strontium bromide SrBr2 (Fm-3m, no. 225), on the lattice of SrCl2 by PBE0@PBE -> calculated VBM–CBM gap 6.10 eV
CrB-type CaSi, at 6 GPa by DFT (LDA) (remark: doubtful) -> average v_F 3.391 10⁵ m/s
B2 CoAl (Pm-3m) by PW91 -> volume per atom 11.7 Å3/atom
CuAu-ordered InGaP2, +3% biaxial strain in the (001) plane, other dimensions held by PET-OMat-S+D3(BJ) (machine-learned potential) -> ΔE vs. the undeformed cell 19.18 meV atom⁻¹, mean in-plane stress σ_∥ (positive = tensile) 4.196 GPa
SrCd2Ga2 (I4/mmm) by DFT-PBEsol -> volume per atom 22.8 Å3/atom
CuAu-ordered GaAlN2 (P-4m2) by DFT-r2SCAN -> calculated min. direct gap 3.355 eV
potassium cadmium antimonide KCdSb (P4/nmm, no. 129) by DFT-PBEsol -> C44 9.82 GPa, Poisson's ratio (Hill) 0.278, longitudinal wave velocity of the polycrystalline aggregate 2.943 km s⁻¹, S-wave velocity of the polycrystalline material 1.632 km s⁻¹, elastic Debye temperature θ_D 172.1 K; vs measured: longitudinal speed of sound = 2.688 km/s (tetragonal, ceramic, 300 K, ultrasonic echometer), transverse speed of sound = 1.565 km/s (tetragonal, ceramic, 300 K, ultrasonic echometer)
indium aluminum nitride InAlN2 (P3m1, no. 156) by PBEsol on HSE06 bands + spin-orbit coupling -> hole mobility perpendicular to the c axis at 300 K 44.15 cm² V⁻¹ s⁻¹, hole mobility μ_h along [001] at 300 K 15.37 cm² V⁻¹ s⁻¹, hole mobility at 300 K averaged over directions in the strained plane 29.76 cm² V⁻¹ s⁻¹, μ_h,⊥ (⊥ to strained plane, T = 300 K) 44.15 cm² V⁻¹ s⁻¹
magnesium zinc selenide Mg3ZnSe4 (Cm, no. 8) by DFT-PBEsol -> volume per atom 25.2 Å3/atom
fcc Ir by DFT (LDA) -> volume per atom 13.8 Å3/atom; vs measured: volume = 14.15 Å³/atom (diffraction)
antifluorite K2Te, -2% biaxial strain in the (001) plane by DFT-r2SCAN -> volume per atom 44.6 Å3/atom; vs measured: unstrained K2Te (Fm-3m): volume = 46.50 Å³/atom (diffraction)
α-Ti (P63/mmc), -2.4% biaxial strain in the (0001) plane by DFT (LDA) -> density of states within about 0.2 eV of the Fermi energy 1.114 states/eV per atom, average v_F 2.475 10⁵ m/s, ħω_p (directional average) 3.838 eV, ħω_p,ab 3.678 eV, intraband plasma energy for polarisation parallel to the c axis 4.138 eV, bulk resistivity × MFP, directional mean 11.36 10⁻¹⁶ Ω m²; vs measured: unstrained Ti (P63/mmc): plasma energy = 2.52 eV (Drude fit by eye to infrared optical constants)
L10 PdAu by DFT-PBEsol -> mass per unit volume 16.03 g/cm3, average nearest-neighbor distance 2.809 angstrom, a 2.809 angstrom, lattice constant c 3.983 angstrom, average distance from the Au site to its 12 nearest neighbors 2.812 angstrom
antiperovskite Ti3InC (Pm-3m) by DFT-PBEsol -> ΔH_f -0.63 eV/atom
InAuPdGe (P3m1) by DFT-PBEsol -> density of states within about 0.2 eV of the Fermi energy 0.404 states/eV per atom, average v_F 8.347 10⁵ m/s, Hill shear modulus 12.92 GPa, polycrystalline Young's modulus (Hill) 37.27 GPa, C11 110.0 GPa, C12 103.6 GPa
AlTaCN (P3m1, no. 156) by LAK -> density of states within about 0.2 eV of the Fermi energy 0.410 states/eV per atom, average v_F 2.761 10⁵ m/s